{"compound": "Sn3SiC4", "space_group": "P-43m, cubic", "system": "-0.5% biaxial strain parallel to (001)", "method": "MS2", "computed Eg^dir [eV]": 1.813}
{"compound": "PtCoB2", "space_group": "Pmn21, orthorhombic", "method": "SevenNet-l3i5 (machine-learned potential)", "bulk modulus K [GPa]": 265}
{"compound": "Ba2TiSnO6", "space_group": "P4/mmm", "system": "on the lattice of Sr2TiSnO6", "method": "PBE", "remark": "doubtful", "hole effective mass mh* harmonically averaged over directions [m_e]": 1.224}
{"compound": "GaAl6P7", "space_group": "R3m, rhombohedral", "system": "+1% uniaxial strain parallel to [1-100]", "method": "PBEsol", "strain energy per atom [meV/atom]": 0.779, "stress along the uniaxial loading direction (positive for tension) [GPa]": 1.252}
{"compound": "YCI", "system": "sheet, uniaxial strain εxx = +2.25%, x ∥ shortest lattice vector", "method": "LDA", "density of states within about 0.2 eV of the Fermi energy [states/eV per atom]": 0.258}
{"compound": "CdInS2Cl", "space_group": "P2/m", "method": "WC", "formation energy per atom [eV per atom]": -0.63}
{"compound": "BaTaPO2", "space_group": "P4/mmm, tetragonal", "method": "MS2", "density of states within about 0.2 eV of the Fermi energy [states/eV per atom]": 0.159}
{"compound": "Co3N4", "space_group": "Fd-3m, cubic", "method": "PBE", "atomic volume [Å^3/atom]": 8.8}
{"compound": "Nd2CuO4", "space_group": "I4/mmm", "method": "LDA", "atomic volume [Å^3/atom]": 12.3, "expt.": "volume = 13.57 Å³/atom (293 K, diffraction)"}
{"compound": "SnZnO2", "space_group": "C2/m", "method": "r2SCAN+D3(BJ)", "formation energy per atom [eV per atom]": -1.20}
{"compound": "NbRe3", "space_group": "P2/m, monoclinic", "method": "PET-OMAD-S (machine-learned potential)", "atomic volume [Å^3/atom]": 15.3}
{"compound": "Pb3CdSeTe3", "space_group": "Amm2, orthorhombic", "system": "under +3.6% shear between [010] and [100]", "method": "PET-MAD-S 1.6 (machine-learned potential)", "strain energy per atom [meV/atom]": 1.504, "tangential stress [GPa]": 0.405}
{"compound": "MnFeNi2", "space_group": "Pmmm", "system": "-1.2% uniaxial strain along [001]", "method": "PBE", "density of states within about 0.2 eV of the Fermi energy [states/eV per atom]": 0.888, "spin polarization ratio near the Fermi energy [%]": -43.99, "largest on-site spin moment [Bohr magnetons]": 3.305, "strain energy per atom [meV/atom]": 0.808, "stress along the uniaxial loading direction (positive for tension) [GPa]": -1.326}
{"compound": "YPb3", "space_group": "Pm-3m, cubic", "method": "PBEsol", "remark": "doubtful", "density of states within about 0.2 eV of the Fermi energy [states/eV per atom]": 0.589, "Fermi-surface average of vF [10⁵ m/s]": 6.481}
{"compound": "W2MoS6", "space_group": "P3m1, trigonal", "system": "+3% biaxial strain parallel to (0001)", "method": "LDA", "computed energy gap [eV]": 0.26}
{"compound": "NiFe", "space_group": "Pm-3m, cubic", "system": "under 2.5 GPa", "method": "EAM (force field)", "remark": "without LO-TO splitting", "maximum zone-center phonon frequency (no LO-TO splitting) [cm^-1]": 274}
{"compound": "ScYAl2O6", "space_group": "P-3m1, trigonal", "method": "MACE-MPA-0+D3(BJ) (machine-learned potential)", "formation energy per atom [eV per atom]": -3.46}
{"compound": "Ba3SrZr2Nb2O12", "space_group": "I4mm, tetragonal", "system": "+0.5% uniaxial strain parallel to [001]", "method": "PBEsol", "average Poisson strain [%]": -0.101}
{"compound": "InGa2AlSb4", "space_group": "R3m", "system": "-1.5% uniaxial strain along [0001]", "method": "r²SCAN", "strain energy per atom [meV/atom]": 2.009, "stress along the uniaxial loading direction (positive for tension) [GPa]": -1.404}
{"compound": "GeSb2Se2Te2", "system": "sheet, -1.5% biaxial strain in its plane", "method": "PBE", "remark": "doubtful", "E_vac − E_CBM [eV]": 5.04}
{"compound": "Na4FeO3", "space_group": "Cc, monoclinic", "method": "PBE+U", "net magnetic moment μ [μB/atom]": 0.00}
{"compound": "defect chalcopyrite CdGa2Te4", "space_group": "I-4", "system": "-2% biaxial strain in the (100) plane", "method": "PBEsol", "atomic volume [Å^3/atom]": 30.7, "expt.": "unstrained CdGa2Te4 (I-4): volume = 31.32 Å³/atom (diffraction)"}
{"compound": "BaSrIrO4", "space_group": "I4mm, tetragonal", "method": "MACE-MPA-0 (machine-learned potential)", "remark": "without LO-TO splitting", "maximum zone-center phonon frequency (no LO-TO splitting) [cm^-1]": 555}
{"compound": "WSSe", "system": "sheet", "method": "WC", "lowest optical phonon frequency at Γ (imaginary shown as negative) [cm^-1]": 201.2}
{"compound": "Cu6AlPb", "space_group": "Pmm2", "method": "PET-OMAD-S (machine-learned potential)", "lowest optical phonon frequency at Γ (imaginary shown as negative) [cm^-1]": 81.85}
{"compound": "ZrSi2O6", "space_group": "C2, monoclinic", "system": "+2.4% uniaxial strain parallel to [010]", "method": "PBEsol", "longest Zr–neighbour distance in the first coordination sphere [Å]": 1.948, "average Poisson strain [%]": 0.091}
{"compound": "AlB2-type ThAl2", "system": "+2.4% uniaxial strain parallel to [0001]", "method": "r²SCAN", "atomic volume [Å^3/atom]": 23.7, "expt.": "unstrained ThAl2 (P6/mmm): volume = 23.13 Å³/atom (diffraction)"}
{"compound": "InPO4", "space_group": "I41/amd, tetragonal", "method": "MACE-MPA-0+D3(BJ) (machine-learned potential)", "C44 [GPa]": 71.84, "νH": 0.328, "vL (polycrystal) [km/s]": 6.843, "vt (polycrystal) [km/s]": 3.465, "Debye temperature from elastic constants [K]": 516.7}
{"compound": "hcp Y", "space_group": "P63/mmc, hexagonal", "system": "+2.4% biaxial strain parallel to (0001)", "method": "PET-OMat-S (machine-learned potential)", "lowest optical phonon frequency at Γ (imaginary shown as negative) [cm^-1]": 85.22}
{"compound": "MnCoPd3Ni3", "space_group": "P-4m2, tetragonal", "method": "PBE", "crystal density [g/cc]": 9.669, "mean nearest-neighbour (NN) spacing [Å]": 2.574, "a-axis length [Å]": 3.728, "lattice constant c [Å]": 7.526, "mean distance d_avg of the 12 nearest atoms from the Pd site [Å]": 2.666}
{"compound": "WMoN2", "space_group": "Pmm2, orthorhombic", "system": "-2% biaxial strain parallel to (100)", "method": "PBE", "longest N–neighbour distance in the first coordination sphere [Å]": 2.189, "(100) out-of-plane strain [%]": 1.489}
{"compound": "TiNb2MoN4", "space_group": "P3m1, trigonal", "system": "+0.5% biaxial strain parallel to (11-20)", "method": "PET-MAD-S 1.6 (machine-learned potential)", "strain energy per atom [meV/atom]": 0.909, "⟨σ∥⟩ (tension positive) [GPa]": 2.796}